DFT results

Formula, Space group, System, Functional, Remark, Result, experiment
Li2MgPdO3, "Pmmn, orthorhombic", temperature: 300, DFT-r2SCAN, -, "lattice contribution to the thermal conductivity at 300 K, maximized over direction (Boltzmann equation, r2SCAN functional) 27.46 W/m·K; mean κ_lat at 300 K with no phonon–isotope scattering (r2SCAN phonon BTE) 14.64 W/m·K; 4ph scattering rate Γ_4ph normalised by the total rate for heat-carrying modes at 300 K (BTE with r2SCAN force constants) 7 %; Λ at κ_cum/κL = 0.5 (r2SCAN phonon BTE, 300 K) 24.8 nm", -
TeSeO4, Ima2, -, r²SCAN+rVV10, -, formation energy from the elements -0.95 eV atom⁻¹, -
NaNbO2, "P63/mmc, hexagonal", -, "a calculation of effective masses (r²SCAN on HSE06's structure, without spin-orbit coupling)", -, "average hole effective mass (r2SCAN) 0.72 mₑ; m*_DOS,e 4.19 mₑ; effective electron mass mn* in the direction of lowest mass 1.09 mₑ; electron effective mass in the heaviest direction 1.64 mₑ; interband spacing to the next-higher band at the electron band edge 0.37 eV; hole DOS mass 0.74 mₑ", -
K3AgF4, "Pm-3m, cubic", -, DFT-r2SCAN, -, formation energy from the elements -2.46 eV atom⁻¹, -
Ag3ICl4, C2/m, -, r²SCAN+D4, -, crystallographic density Dx 5.12 g cm⁻³; energy relative to competing phases 21 meV per atom, -
BaPaNi2P2, P-3m1, "wavelength: 633, thickness: 10", DFT-r2SCAN, -, smallest principal plasma frequency ħω_p 1.52 eV; reflectivity at 633 nm 48 %; plasmonic figure of merit −ε′/ε″ at 633 nm 0.00; CIELAB L* 74; color coordinate a* 1; CIELAB yellow-blue coordinate b* 8, -
CaSiB, "P-6m2, hexagonal", compare: mixture, BEEF-vdW against the same mixture, -, BEEF-vdW energy relative to the mixture of competing phases 98 meV per atom, -
Ba2Sr2Ti3GeO12, R-3m, -, DFT-r2SCAN, -, magnetic moment 0.00 μB/atom, -
Cs2SnI4, "I4/mmm, tetragonal", -, "an independent-particle absorption spectrum (r²SCAN+rVV10, shifted to HSE06's gap)", -, birefringence Δn at 589 nm 0.357; index of refraction at 589 nm 2.42; calculated optical absorption edge minus bandgap 0.00 eV, -
BaCuSn2, "Cmcm, orthorhombic", -, r²SCAN+rVV10, -, "planar-surface αs 47 %; plasmonic figure of merit −ε′/ε″ at 633 nm 0.00; reflectivity at 633 nm 49 %; visible light transmittance of a film 10 nm thick 31 %; ΔR between polarizations at 633 nm 8 points; principal plasma energy ratio ħω_p,mid/ħω_p,max 0.96", -
TlSe-type In0.5Ga0.5Se, "I4/mcm, tetragonal", -, vdW-DF-cx, -, average volume per atom 24.8 Å³ per atom, -
BaPd2P2, "P4/mmm, tetragonal", -, DFT-PBEsol, -, formation energy from the elements -0.86 eV atom⁻¹, -
CaYAl4, "F-43m, cubic", -, DFT-r2SCAN, -, "planar-surface αs 39 %; plasmonic figure of merit −ε′/ε″ at 633 nm 0.00; reflectivity at 633 nm 56 %; visible light transmittance of a film 10 nm thick 15 %; ΔR between polarizations at 633 nm 0 points; principal plasma energy ratio ħω_p,mid/ħω_p,max 1", -
CaHSI, "Ima2, orthorhombic", -, G₀W₀@r²SCAN (with r²SCAN's spin-orbit coupling added), -, calculated minimum direct band gap (G0W0+SOC) 6.27 eV; calculated G₀W₀+SOC gap difference Eg(direct) − Eg(fundamental) 0.28 eV, -
LaThBe2Si2, "P-3m1, trigonal", -, DFT-r2SCAN, -, "phonon-limited resistivity at 300 K along the most conductive direction (r2SCAN) 28.03 uOhm cm; r2SCAN electrical resistivity anisotropy ratio (max/min) 1.38; phonon contribution to the resistivity at 77 K (Ziman formula, r2SCAN meta-GGA) 3.67 uOhm cm; temperature coefficient of the phonon-limited resistivity at 300 K 0.40 % per K; Drude mean free time of electrons at 300 K from the r2SCAN functional 13.3 fs; Drude plasma frequency calculated with r2SCAN 3.46 eV", -
RuOsSi2, "Fm-3m, cubic", "wavelength: 633, thickness: 10", DFT-PBEsol, -, "smallest principal plasma frequency ħω_p 6.10 eV; principal plasma energy ratio ħω_p,mid/ħω_p,max 1; reflectivity at 633 nm 38 %; plasmonic figure of merit −ε′/ε″ at 633 nm 0.00; CIELAB L* 69; color coordinate a* 1", -
CsBeCl3, "Pm-3m, cubic", -, r²SCAN+rVV10, -, magnetic moment 0.00 μB/atom, -
Li2O2, "Cmce, orthorhombic", -, DFT-r2SCAN, without LO-TO splitting, top zone-centre optical mode 916 cm^-1, "Li2O2 (P63/mmc): highest zone-centre phonon 790 cm⁻¹ (powder, Raman)"
Mg6Ir7Al16, Fm-3m, -, DFT-r2SCAN, -, magnetic moment 0.00 μB/atom, -
ordered Sr0.5Ca0.5Cu, "P63mc, hexagonal", -, DFT-r2SCAN, -, crystallographic density Dx 3.67 g cm⁻³; energy relative to competing phases 8 meV per atom; cohesive energy Ec 3.00 eV atom⁻¹; electronic density of states at the Fermi level N(EF) 0.53 per eV per atom, -
BaPdH3, Pm-3m, -, DFT-PBE, -, average volume per atom 12.7 Å³ per atom, -
ordered W0.5Mo0.5O3, "Pc, monoclinic", -, r²SCAN+rVV10, -, minimum optical vibrational frequency 70 cm^-1; max. Gamma-point phonon frequency (incl. LO/TO splitting) 1042 cm^-1, -
LiTlHPO3, "C2, monoclinic", wavelength: 1064, "crystal optics for second-harmonic generation (r²SCAN+rVV10's bands, shifted to HSE06's gap)", -, "SHG walk-off angle (best PM direction, 1064 nm fundamental) 0.9 deg; birefringence Δn at 1064 nm 0.045; shortest phase-matching SHG output wavelength 473 nm", -
Li2AuBi, "Cmcm, orthorhombic", -, DFT-r2SCAN, -, calculated band-gap energy 0.00 eV, -